Calculated properties

hybrid DFT (HSE06) run on tetragonal ordered In0.25Ga0.75P0.5Sb0.5 [P-4m2], under biaxial strain of -3% in the (001) plane, other dimensions fixed (remark: without LO-TO splitting) finished: highest-frequency Γ mode without LO–TO splitting = 358 cm⁻¹
rVV10 run on CdI2-type SiS2 [P-3m1], (0001) biaxial strain, ε = +1.5% (remark: without LO-TO splitting) finished: highest-frequency Γ mode without LO–TO splitting = 526 cm⁻¹; vs lab value: unstrained SiS2 (bulk chain structure of edge-sharing tetrahedra, Ibam): highest zone-centre phonon 630 cm⁻¹ (Raman)
DFT (LDA) run on IrAg7 [Fm-3m] (remark: without LO-TO splitting) finished: highest-frequency Γ mode without LO–TO splitting = 217 cm⁻¹
DFT-PBEsol run on B2 TiAl (remark: without LO-TO splitting) finished: highest-frequency Γ mode without LO–TO splitting = 323 cm⁻¹
DFT-PBEsol run on triclinic CdGaAlSeS2Te [P1] (remark: without LO-TO splitting) finished: highest-frequency Γ mode without LO–TO splitting = 428 cm⁻¹
hybrid DFT (HSE06) run on LaY4Cu [P4/mmm] (remark: without LO-TO splitting) finished: highest-frequency Γ mode without LO–TO splitting = 136 cm⁻¹
DFT (LDA) run on MoPt2 [Immm] (remark: without LO-TO splitting) finished: highest-frequency Γ mode without LO–TO splitting = 194 cm⁻¹
CHGNet 0.3.0 (machine-learned potential) run on D022 VNi3, +1.6% strain along the [001] axis, no transverse cell relaxation (remark: without LO-TO splitting) finished: highest-frequency Γ mode without LO–TO splitting = 186 cm⁻¹